According to PBE, ScIn2GaN4 in Cmmm (+1.2% biaxial strain in the (001) plane) (remark: doubtful) has a m_h* (harmonic average over directions) of 0.459 m₀.
According to MACE-MPA-0 (machine-learned potential), BaCaRu2O6 in P4/mmm has a K_0 of 168 GPa.
At the optB88-vdW level, TiSn2S6 in P-3m1 (remark: doubtful) shows a m_e* of 1.02 m₀.
According to EAM (force field), CoPdNi₂ intermetallic in I4̄m2 has a frequency of the lowest Γ-point optical mode (negative values denote imaginary frequencies) of 161.0 cm⁻¹.
At the PBEsol level, iron silicide (FeSi) in Fm3̄m (remark: not the ground state) shows a magnetic moment per atom of 0.65 μB/atom. As measured, FeSi (phase not stated) has a saturation moment per atom of 0.1 μB (5 K, disordered alloy, per Fe atom, magnetisation measurements).
According to PBE, M'-TaYO₄ in P2/c (+2.4% biaxial strain in the (001) plane) has a calculated lowest direct band-gap energy E_dir of 4.401 eV. When unstrained TaYO4 (C2/c) is measured, the optical gap is 5.0 eV (single crystal, absorption edge from Tauc plots of polarized transmittance).
According to PBE, Na2ScTa2O8 in P4/mmm has an E_f of -2.20 eV/atom.
According to PBEsol, molybdenum niobium titanium oxide (MoNbTi₂O₈) in C2/m (at 8 GPa) has a magnetic moment per atom of 0.11 μB/atom.
At the PBE level, zirconium tungsten titanium silicide (Zr₂W₃Ti₃Si₈) in Pmm2 (+1.5% uniaxial strain along [001]) shows a maximum first-shell Si–neighbour separation r_max of 3.123 angstrom.
At the PBE level, LiNbO3-type ZnTiO3 in R3c (+1% uniaxial strain along [1-100]) shows a m_h* (harmonic average over directions) of 1.976 m₀, a strain energy E_s of 0.590 meV per atom and a longitudinal stress in uniaxial tension (+) or compression (−) of 1.895 GPa.
According to vdW-DF-cx, MoVS4 in P-6m2 has a cell volume per atom of 17.2 Å^3/atom.
At the rev-vdW-DF2 level, bismuth antimonide (Bi₂Sb) in C2/m (+1% uniaxial strain along [001]) (remark: doubtful) shows a density of states within about 0.2 eV of the Fermi energy of 0.102 states/eV per atom.